Computed values

We ran PBEsol on a (110)-oriented film of FeCo (thickness of about 10 Å, with substitution of the outermost Co by Ti) (remark: doubtful) and found that its work function is 4.53 eV.

We ran r2SCAN+rVV10 on SrYCoO4(100) surface [I4mm, No. 107] (3.7 Å thick) and found that its computed band gap is 1.05 eV.

When a Pt_{Ni} center in NiAl [R-3m, No. 166] (+1.6% equibiaxial strain in (0001) ∥ cubic {111}, replacing 1 in every 16) is calculated with PBE, the lattice constant a is 2.775 Å, the lattice constant c is 11.69 Å, the mean distance from the doped site to its 12 nearest neighbours is 2.692 Å and the change in volume per atom is 0.678 %.

We ran PBE on LaSi [Cmcm, No. 63] and found that its density of states within about 0.2 eV of the Fermi level is 0.753 states/eV per atom.

We ran CHGNet 0.3.0 (machine-learned potential) on RhPt(11-20) surface [R-3m, No. 166] (9.5 Å thick) and found that its surface energy is 1.54 J/m2.

We ran PBE+D3(BJ) on wurtzite GaN(10-10) surface [P63mc, No. 186] (11.2 Å thick) and found that its electron affinity is 4.22 eV. Experiment gives the (10-10) surface of GaN (P63mc) an electron affinity of 4.06 eV ((10-10) face, scanning tunnelling spectroscopy in vacuum).

When ordered Hf0.5Ti0.5Se2 [P21/m, No. 11] is calculated with r2SCAN, the shortest distance between two atoms is 2.562 Å.

We ran PET-OMAD-S (machine-learned potential) on In3GaPSbAs2 [Pm] and found that its longitudinal speed of sound in a polycrystal is 4.023 km/s, its transverse speed of sound in a polycrystal is 2.158 km/s and its elastic Debye temperature is 237.7 K.

We ran PBE on a neutral V_{Ni} center in RuNi2AgAl4 [R-3m, No. 166] (pure-element reservoirs, 32-atom supercell) and found that its formation energy is 1.29 eV.

When TiVO4(010) surface [Cmmm, No. 65] (13.0 Å thick) is calculated with PBEsol, the work function is 5.31 eV.

When a neutral C vacancy in Hf2CN [R-3m] (32-atom cell) is calculated with PBEsol, the density of states within about 0.4 eV of the Fermi level is 0.239 states/eV per atom.

When wurtzite AlP(10-10) surface (6.7 Å thick) is calculated with r2SCAN (remark: doubtful: it includes the strain energy of another functional's geometry), the surface energy is 0.90 J/m2.

When Zr4AgCu(100) surface [C2/m, No. 12] (11.4 Å thick) is calculated with r2SCAN, the work function is 3.86 eV.

When ordered AlP0.5As0.5(010) surface [Cm, No. 8] (4.0 Å thick) is calculated with PBEsol, the ionization energy is 5.85 eV.

We ran PBE on an Au_{Mg} center (site 1 of 2) in olivine-type Mg2SnS4 (site fraction 1/8) and found that its substitution energy is 3.91 eV.

When t-ZrO2 is calculated with HSE06@PBE, the computed widest gap near the Fermi level is 6.089 eV and the computed gap between filled and empty levels is 6.089 eV. In the lab, it shows a band gap of 5.8 eV (tetragonal).

When In3Al2GaN6(010) surface [Cm, No. 8] (5.0 Å thick) is calculated with r2SCAN, the ionization energy is 5.12 eV.

When Al2Cu(001) surface [C2/m, No. 12] (9.0 Å thick) is calculated with PBEsol, the work function is 4.43 eV.

When MgSiO3 [C2/m, No. 12] is calculated with PBE+D3(BJ), the hole mass (harmonic mean over directions) is 2.571 m_e.

We ran PBE on ordered Ta0.25Nb0.75Ru(010) surface [Cmmm, No. 65] (12.0 Å thick) and found that its surface energy is 2.82 J/m2.

We ran LDA on Mo2Ga5(100) surface [P4/mbm, No. 127] (9.1 Å thick) and found that its density of states within about 0.2 eV of the Fermi level is 0.524 states/eV per atom.

We ran PBE on a Se_{As} center in ordered In0.5Ga0.5As0.5Sb0.5 [R3m, No. 160] (25% Se substitution) and found that its density of states within about 0.4 eV of the Fermi level is 0.174 states/eV per atom.

When Ti2HfCN2(110) surface [I4/mmm, No. 139] (6.6 Å thick) is calculated with PBE, the surface energy is 1.21 J/m2.

We ran PBEsol on a Ce_{Sc} center (site 2 of 2) in ordered ScGa0.5Al0.5O3 [R3, No. 146] (site fraction 1/8) and found that its net spin moment of the cell is 1 μB and its largest spin moment on one atom is 0.861 μB.

We ran PBEsol on InGa2P2As [Imm2] and found that its computed smallest direct gap is 0.668 eV.

We ran PBEsol on Ge substituting for P (site 9 of 10) in Ga10AlInP10As2 [P1] (1 in 10) and found that its substitution energy is 1.12 eV.

When K4Ta2Sb2O11N [Pm] (far pair) is calculated with PBEsol, the net spin moment of the cell is 2 μB and the largest spin moment on one atom is 0.567 μB.

We ran rev-vdW-DF2 on a nanosheet of SnHfO3 [R-3, No. 148] (1-layer-thick film) and found that its electron affinity is 2.13 eV.

We ran MACE-MPA-0 (machine-learned potential) on ordered Ga0.4Al0.6As0.8Sb0.2(11-20) surface [R3m, No. 160] (4.1 Å thick) and found that its surface energy is 0.53 J/m2.

We ran rev-vdW-DF2 on a neutral V_{Cl} center in ReNCl4 [I4, No. 79] (pure-element reservoirs, 24-atom supercell) and found that its formation energy is 1.61 eV.

We ran r2SCAN on a neutral V_{S} center (site 1 of 4) in ordered Mg0.25Zn0.75S [P3m1, No. 156] (32-atom supercell) and found that its computed widest gap near the Fermi level is 2.025 eV and its computed gap between filled and empty levels is 2.025 eV. As measured, Mg0.25Zn0.75S (alloy, P63mc) has a band gap of 3.95 eV (film, 300 K, optical transmission).

We ran MACE-MPA-0 (machine-learned potential) on ordered LuTa0.5Nb0.5O4 [P2, No. 3] and found that its formation energy is -3.38 eV/atom.